* BaSrTl2I6 (R3): SCAN volume per atom 50 Å³ per atom
* Y2MnB2C2 (Ibam): DFT-PBE magnetic moment per atom 0.0 μ_B/atom
* Sc5Ru4In (P4/mmm): DFT-PBEsol volume per atom 17 Å³ per atom
* Ga5N2P2As (C2221): PET-OMat-S+D3(BJ) (machine-learned potential) bulk modulus B 101 GPa
* cubic K2SnBr6: DFT-PBEsol ΔEf -1.3 eV/atom; vs experiment: K2SnBr6 (phase not stated): formation enthalpy -1218 kJ/mol (298 K)
* CuCd2AlTe4 (I-42m): GAM (remark: without LO-TO splitting) ω_max(Γ) 264 cm-1
* Al6C3N2 (R-3m), -0.5% uniaxial strain along [1-100]: DFT-r2SCAN unit-cell parameter c 40.23 Å, theoretical density 3.060 g/cm3, avg. NN distance rNN 1.896 Å, minimum distance from Al to its nearest neighbors 1.815 Å, longest Al bond length in the first coordination shell 2.006 Å, strain averaged over the two transverse directions 0.137 %; vs experiment: unstrained Al6C3N2 (R-3m): a = 3.248, c = 40.03 Å (diffraction), density 3.04 g/cm³
* MnCo2Ge (Fm-3m), -1.5% biaxial strain in the (001) plane: DFT-PBEsol theoretical density 9.127 g/cm3, avg. NN distance rNN 2.439 Å, minimum distance from Ge to its nearest neighbors 2.439 Å, longest Ge bond length in the first coordination shell 2.439 Å, strain perpendicular to the (001) plane 1.908 %